PBE+D3(BJ) run on AlB₅N₅P (space group Amm2, No. 38) finished: computed E_gap = 0.55 eV
rev-vdW-DF2 run on ordered Ga₀.₅In₀.₅P₀.₅Sb₀.₅ (space group R3m, No. 160), ε_[0001] = +0.8%, uniaxial finished: computed E_gap = 0.00 eV
HSEsol run on HfSc₂SrO₆ (space group Imm2, No. 44) finished: computed E_gap = 5.51 eV
DFT (r2SCAN) run on ordered W₀.₅Mo₀.₅S₁.₂₅Se₀.₇₅, two-dimensional (2D) nanosheet, +3.6% in-plane uniaxial strain perpendicular to the shortest lattice vector finished: computed E_gap = 1.40 eV
DFT (PBEsol) run on In₆ScLa (space group P4/mmm, No. 123), +3.6% biaxial strain in (001), no Poisson relaxation finished: computed E_gap = 0.00 eV
DFT (r2SCAN) run on Y₄S₅O (space group Cm, No. 8), with the lattice vectors of La₄S₅O finished: computed E_gap = 2.52 eV
hybrid DFT (HSE06) run on PbGeCO₆ (space group P2, No. 3), under 2.5 GPa finished: computed E_gap = 2.51 eV
optB86b-vdW run on Ni₃CoSiGe₃ (space group Pm, No. 6) finished: computed E_gap = 0.00 eV
DFT (PBE) run on TaMnC₂ (space group Amm2, No. 38), with the lattice vectors of MnVC₂ finished: computed E_gap = 0.00 eV
PBE+D3(BJ) run on β-sodium disulfide (space group P6₃/mmc, No. 194), +3% biaxial strain in (0001), no Poisson relaxation finished: computed E_gap = 1.34 eV
AM05 run on SiSn (space group Cm) finished: computed E_gap = 0.00 eV
DFT (PBEsol) run on ordered Ga₀.₂₅Sc₀.₇₅N (space group I4/mmm, No. 139) finished: computed E_gap = 0.52 eV
HSE06@PBE run on Al₂GaPAs₂ (space group P3m1, No. 156), uniaxial ε_[0001] = +1.5%, ε⊥ = 0 finished: computed E_gap = 1.92 eV
HSE06@PBE run on ordered Sn₀.₅Ge₀.₅SSe, two-dimensional (2D) nanosheet, uniaxial strain of -2% parallel to the shortest primitive vector finished: computed E_gap = 0.86 eV
PBE0 run on CdSSe₄ (space group Pmn2₁, No. 31) finished: computed E_gap = 1.95 eV
DFT (r2SCAN) run on Al₃Ni₃Zr₂Y (space group Amm2, No. 38) finished: computed E_gap = 0.00 eV
LDA+SOC run on ZrN (zirconium mononitride) (space group P6₃/mmc, No. 194) finished: computed E_gap = 0.00 eV; vs expt.: ZrN (Fm-3m): band gap = 0 eV (a metal, no gap)
DFT (PBEsol) run on ordered In₀.₅Al₀.₅P (space group F4̄3m, No. 216) finished: computed E_gap = 1.18 eV; vs expt.: In0.5Al0.5P (zincblende random alloy, F-43m): smallest direct gap = 2.6 eV (film, low-temperature optical absorption)
optB88-vdW run on ordered KTa₀.₅Nb₀.₅O₃ (space group P4mm, No. 99), ε_[100] = +1.5%, uniaxial finished: computed E_gap = 1.44 eV; vs expt.: unstrained KTa0.5Nb0.5O3 (alloy): band gap = 3.6 eV
HSE06@PBE run on GaIn₂P₃ (space group Imm2, No. 44) finished: computed E_gap = 1.61 eV
HSE06@PBE run on ordered GaSe₀.₅S₀.₅ (space group P3m1, No. 156), -4.5% biaxial strain in (0001), no Poisson relaxation finished: computed E_gap = 2.05 eV
PBE0@PBE run on PtSnS₂Se₂ (space group P3m1, No. 156) finished: computed E_gap = 1.24 eV
PBE+SOC run on ordered Ta₀.₅Nb₀.₅Fe₂In (space group R3̄m, No. 166) finished: computed E_gap = 0.00 eV
GW (G0W0@PBE) run on beta-gallium(II) sulfide, biaxially strained by +4.5% in the (0001) plane finished: computed E_gap = 1.58 eV; vs expt.: unstrained GaS (beta polytype, hexagonal, P63/mmc): band gap = 2.59 eV (77 K)
DFT (r2SCAN) run on Ni₃CoSi₈ (space group Pm3̄m, No. 221), biaxially strained by +0.5% in the (001) plane finished: computed E_gap = 0.00 eV
DFT (PBEsol) run on CoAuTe4 (space group P21/c), on the lattice of CoCuTe4 finished: computed E_gap = 0.00 eV
DFT (PBE) run on Al₃Ru₃Ti₂ (space group P4̄m2, No. 115) finished: computed E_gap = 0.00 eV
HSE06@PBE run on PdNa₂C₂ (space group P3̄m1, No. 164), under 2.5 GPa finished: computed E_gap = 1.49 eV; vs expt.: PdNa2C2 (P-3m1) at ambient pressure: smallest direct gap = 2.09 eV (powder, diffuse reflectance)
DFT (r2SCAN) run on NbTi₃Si₂Ge₂ (space group Pmmm, No. 47), under 8 GPa finished: computed E_gap = 0.00 eV
GW (G0W0@PBE) run on ordered Cd₀.₅Zn₀.₅Se (space group P4̄m2, No. 115) finished: computed E_gap = 1.39 eV; vs expt.: Cd0.5Zn0.5Se (alloy, F-43m): band gap = 2.1 eV (experimental value quoted from Adachi's 2009 compilation)
GLLB-SC run on Al₂ScBiO₆ (space group I4̄2m, No. 121), under 16 GPa finished: computed E_gap = 4.96 eV
DFT (PBEsol) run on ordered Sn₀.₁Ge₀.₈Si₀.₁ (space group Cm, No. 8), +3% biaxial strain in (001), no Poisson relaxation finished: computed E_gap = 0.00 eV